Calculated properties

## cristobalite-like boron orthophosphate, under uniaxial strain of -1.5% in the [110] direction, other dimensions fixed
r2SCAN meta-GGA results
lowest zone-centre optic mode frequency (negative when imaginary): 240.6 cm-1
mean high-frequency relative permittivity: 2.547
n∞ (orientational average): 1.596
experimental value: unstrained BPO4 (high-cristobalite type, I-4): refractive index = 1.597 (at 589 nm, mean index); unstrained BPO4 (tetragonal I-4): electronic permittivity = 2.7 (single crystal, in the basal plane, 300 K, FTIR reflectivity)

## cubic strontium difluoride [#225], biaxially strained by +2% in the (110) plane
PBE+D3(BJ)+SOC results
remark: without LO-TO splitting
maximum zone-center phonon frequency (no LO-TO splitting): 293 cm-1
experimental value: unstrained SrF2 (fluorite, Fm-3m): highest zone-centre phonon = 383 cm⁻¹ (300 K)

## Li4CaN2 [I41/amd], -2.4% biaxial strain in the (001) plane
DFT (PBEsol) results
elastic strain energy: 7.945 meV per atom
average in-plane stress (tensile positive): -3.871 GPa

## In3PSb2 [#156]
DFT (PBEsol) results
E_f: -0.07 eV/atom